Computed values

Q: What does DFT (r2SCAN) give for Ag6SnZn5 [P2/m]?
A: The volume per atom is 17 Å^3/atom.

Task: estimate the DFT (r2SCAN) result for NiPd8Cu2 [C2/m].
Answer: volume per atom 14 Å^3/atom

Task: estimate the r²SCAN+rVV10 result for C10H20N2O3 [P1].
Answer: volume per atom 8 Å^3/atom

Q: What does DFT (r2SCAN) give for LaScSi4 [Pbam]?
A: The volume per atom is 20 Å^3/atom.

Task: estimate the DFT (r2SCAN) result for CoC6N6H3 [P-31m].
Answer: volume per atom 12 Å^3/atom

Q: What does DFT (r2SCAN) give for CuLiZn6 [Pmm2]?
A: The volume per atom is 13 Å^3/atom.

Q: What does DFT (r2SCAN) give for YScAuZn [F-43m]?
A: The volume per atom is 21 Å^3/atom.

Q: What does r²SCAN+rVV10 give for Ba2Cu2PaSe5 [C2/m]?
A: The volume per atom is 26 Å^3/atom.

Q: What does DFT (r2SCAN) give for Zr2PdPtCu2Al2 [P-4m2]?
A: The volume per atom is 16 Å^3/atom.

Task: estimate the DFT (r2SCAN) result for RhSc4 [I4/m].
Answer: volume per atom 22 Å^3/atom

Task: estimate the r²SCAN+rVV10 result for OPS3Tl3 [P63].
Answer: volume per atom 26 Å^3/atom

Q: What does DFT (r2SCAN) give for AgSi3Sr2 [Fmmm]?
A: The volume per atom is 24 Å^3/atom.

Task: estimate the r²SCAN+U+rVV10 result for Cl6TiU [C2/m].
Answer: volume per atom 27 Å^3/atom

Task: estimate the r²SCAN+rVV10 result for Cs2InNaP2 [Ibam].
Answer: volume per atom 31 Å^3/atom

Task: estimate the r²SCAN+rVV10 result for MnTa2Te6 [C2/m].
Answer: volume per atom 27 Å^3/atom

Q: What does DFT (r2SCAN) give for In5Pd4Sr2 [Fmmm]?
A: The volume per atom is 24 Å^3/atom.

Q: What does r²SCAN+rVV10 give for Cl4I2Rb2Tc [I4/mmm]?
A: The volume per atom is 32 Å^3/atom.

Q: What does DFT (r2SCAN) give for KMg2N4Re [Pmn21]?
A: The volume per atom is 15 Å^3/atom.

Q: What does DFT (r2SCAN) give for AgNa4O8Pd3 [C2/m]?
A: The volume per atom is 12 Å^3/atom.

Q: What does DFT (r2SCAN) give for La5Sb [Cmmm]?
A: The volume per atom is 34 Å^3/atom.

Task: estimate the DFT (r2SCAN) result for Au6CuIn2 [P42/mnm].
Answer: volume per atom 18 Å^3/atom

Task: estimate the r²SCAN+rVV10 result for C20H24Cl4N2O4Pd [P-1].
Answer: volume per atom 10 Å^3/atom

Task: estimate the r²SCAN+U result for FeP2TeO8 [P-1].
Answer: volume per atom 14 Å^3/atom

Q: What does r²SCAN+U give for quadruple perovskite CaCu3Mn4O12 [Im-3]?
A: The volume per atom is 9 Å^3/atom.
Measurements on it find a volume of 9.49 Å³/atom (diffraction).

Task: estimate the r²SCAN+rVV10 result for AcScTe4Tl2 [P2/m].
Answer: volume per atom 36 Å^3/atom

Task: estimate the DFT (r2SCAN) result for Co2TaY2 [Immm].
Answer: volume per atom 19 Å^3/atom

Task: estimate the DFT (r2SCAN) result for CrO6PbTe [C2].
Answer: volume per atom 14 Å^3/atom

Q: What does r²SCAN+rVV10 give for Cl6Mg2Sc [P-1]?
A: The volume per atom is 23 Å^3/atom.

Q: What does r²SCAN+rVV10 give for NaS6Sm2U [R3]?
A: The volume per atom is 26 Å^3/atom.

Q: What does r²SCAN+U+rVV10 give for Tl3MnBr5 [I4/mcm]?
A: The volume per atom is 31 Å^3/atom.

Task: estimate the DFT (r2SCAN) result for Ba6Cl2EuF12 [P-6].
Answer: volume per atom 19 Å^3/atom

Task: estimate the DFT (r2SCAN) result for DyKO12P4 [C2/c].
Answer: volume per atom 13 Å^3/atom
In experiments on it, the volume is 13.05 Å³/atom (diffraction).